Fe$_{2}$AsP [P2$_{1}$/c, monoclinic] | r2SCAN meta-GGA | ρ: 7.18 g/cm3 | ΔE vs. competing phases: 24 meV per atom | cohesive energy per atom: 4.16 eV/atom | electronic density of states at the Fermi level N(E$_{F}$): 0.11 per eV per atom
YSBr [Pmmn, orthorhombic] | an estimate of Ce³⁺'s light (PBEsol ΔSCF and a learned potential's force constants) | predicted Stokes shift ΔS of the Ce³⁺ activator: 0.37 eV | estimated PL linewidth of each Ce(III) doublet component at T = 300 K: 236 meV
(10$\bar{1}$1)-oriented Ba$_{2}$CaB$_{6}$O$_{12}$ surface [R$\bar{3}$, rhombohedral] | r2SCAN+rVV10 | specific surface energy: 0.68 J/m2
(010)-oriented AcIr$_{2}$B$_{2}$ surface [Fddd, orthorhombic] | DFT (PBE) | work function Φ: 3.71 eV
GaAl3As4 [P3m1] | HSE06+D3 | calculated minimum direct energy gap: 2.08 eV | ρ: 4.23 g/cm3 [observed: Ga0.25Al0.75As (alloy, F-43m): smallest direct gap = 2.42 eV (300 K, Schottky barrier photoresponse)]
TiN: the TiN(001) surface with 3 O added, structure 1fcab8 | r2SCAN meta-GGA | energy relative to the initial configuration: -4.34 eV
HO-Si(O)(O)-NH-Si-H dimer configuration | DFT (PBE) | combined strain and steric hindrance energy: 0.17 eV per dimer
(103)-oriented Ni$_{2}$Pt$_{3}$Be$_{3}$ surface [P4/mmm, tetragonal], treated as non-magnetic | DFT (PBE) | specific surface energy: 1.97 J/m2
Lu2Ir2Bi [I4/mmm] | r2SCAN+rVV10 | ρ: 13.70 g/cm3 | cohesive energy per atom: 5.87 eV/atom | electronic density of states at the Fermi level N(E$_{F}$): 0.56 per eV per atom
BaPtGe$_{3}$ [I4mm, tetragonal] | DFT (PBE) | ρ: 8.25 g/cm3 | ΔE vs. competing phases: -93 meV per atom | cohesive energy per atom: 4.37 eV/atom | electronic density of states at the Fermi level N(E$_{F}$): 0.32 per eV per atom
CsCu(OH)2 [P21/c] | HSE06 hybrid DFT | calculated bandgap: 4.41 eV
Lu$_{4}$YON$_{4}$ [I4/m, tetragonal] | DFT (PBE) | ρ: 10.51 g/cm3 | cohesive energy per atom: 6.53 eV/atom | electronic density of states at the Fermi level N(E$_{F}$): 0.14 per eV per atom
TlCaP$_{3}$O$_{9}$ [P$\bar{6}$c2, hexagonal] | r2SCAN meta-GGA | magnetization M: 0.00 Bohr magnetons per atom
Ta9Bi [Pmmn] | r2SCAN+rVV10 | cell volume per atom: 19.8 Å3/atom
TlPb$_{2}$BrCl$_{6}$ [P2$_{1}$/m, monoclinic] | r2SCAN+rVV10 | ρ: 5.36 g/cm3 | ΔE vs. competing phases: 34 meV per atom | cohesive energy per atom: 2.96 eV/atom
BiPdTe [P213] | r2SCAN meta-GGA | ρ: 9.68 g/cm3 | ΔE vs. competing phases: -29 meV per atom | cohesive energy per atom: 3.23 eV/atom | electronic density of states at the Fermi level N(E$_{F}$): 0.46 per eV per atom [observed: density = 10 g/cm³ (michenerite)]
(110)-oriented Li$_{2}$OsO$_{5}$ surface [I4mm, tetragonal] | band alignment in G0W0 (on r2SCAN's bands) | G₀W₀ ionisation potential (IP): 8.17 eV | EA (G0W0): 4.97 eV
CsSc$_{4}$Ru$_{2}$Te [P4/nmm, tetragonal] | DFT (PBE) | largest site-resolved magnetic moment: 0.05 μB | magnetization: 0.05 T | magnitude of the spin polarisation P at the Fermi energy: 66 % | min(E$_{non}$-FM) − E$_{FM}$: 9 meV per magnetic atom
orthorhombic NaNH$_{2}$ | r2SCAN meta-GGA | formation energy: -0.41 eV/atom [observed: formation enthalpy = -123.8 kJ/mol (298.15 K)]
Si: silicon with 1 B and 1 P added, and 4 Si removed, structure 5a31bc | r2SCAN meta-GGA | energy relative to the initial configuration: -0.91 eV
LaDyNi4 [F-43m] | r2SCAN meta-GGA | cell volume per atom: 15.5 Å3/atom
Ru: the Ru(0001) surface with 1 F and 2 H added, structure 68a5b2 | r2SCAN meta-GGA | energy relative to the initial configuration: -3.56 eV
Zn4SiTe6 [C222] | r2SCAN+rVV10 | formation energy: -0.40 eV/atom
GeTaS$_{4}$ [P3m1, trigonal] | r2SCAN+rVV10 (remark: the magnetic order is undecided) | largest site-resolved magnetic moment: 0.32 μB | magnetization: 0.07 T | magnitude of the spin polarisation P at the Fermi energy: 60 % | min(E$_{non}$-FM) − E$_{FM}$: 0.0 meV per magnetic atom